In experiments on NbSi2 (P6222), the volume is 14.60 Å³/atom (diffraction). When C40 niobium disilicide is calculated with DFT-PBEsol, the volume is 14.4 Å³ per atom.
We ran DFT-PBE on Pb2HfNbO6 [P4/mmm] and found that its volume is 14.0 Å³ per atom.
We ran SevenNet-l3i5 (machine-learned potential) on MgSiN2 [R-3m] and found that its volume is 8.6 Å³ per atom.
When InGaPSb [R3m] is calculated with DFT-PBE, the volume is 28.4 Å³ per atom.
We ran DFT-r2SCAN on In3AlP3Sb [Amm2] and found that its volume is 26.5 Å³ per atom.
When Sr2HfSnO6 [I4/m] is calculated with DFT-PBEsol, the volume is 13.3 Å³ per atom.
When Ag3Cu2AuIn2 [Pmm2] is calculated with optB88-vdW, the volume is 17.9 Å³ per atom.
When Mg2SnGeO6 [R3] is calculated with DFT-PBE, the volume is 10.8 Å³ per atom.
When FeCoP [P-62m] is calculated with DFT-PBEsol, the volume is 10.5 Å³ per atom.
We ran PET-OMAD-S (machine-learned potential) on zirconium titanate [C2/m] and found that its volume is 13.2 Å³ per atom.
Experiment gives PtSi (Pnma) a volume of 14.95 Å³/atom (diffraction). We ran CHGNet 0.3.0 (machine-learned potential) on orthorhombic platinum silicide [Pnma] and found that its volume is 15.6 Å³ per atom.
We ran DFT-r2SCAN on GeSi3 [C2] and found that its volume is 18.9 Å³ per atom.
We ran SevenNet-l3i5 (machine-learned potential) on GaAlO3 [Cm] and found that its volume is 10.3 Å³ per atom.
When lithium vanadium oxyfluoride [C2/m] is calculated with DFT-PBEsol, the volume is 8.2 Å³ per atom.
We ran PET-OMat-S (machine-learned potential) on CoPt2Ni3 [C2/m] and found that its volume is 12.7 Å³ per atom.
When CuScO2 (P63/mmc) is measured, the volume is 12.78 Å³/atom (11 K, diffraction). When 2H-CuScO2 [P63/mmc] is calculated with rigid-ion Morse (force field), the volume is 12.7 Å³ per atom.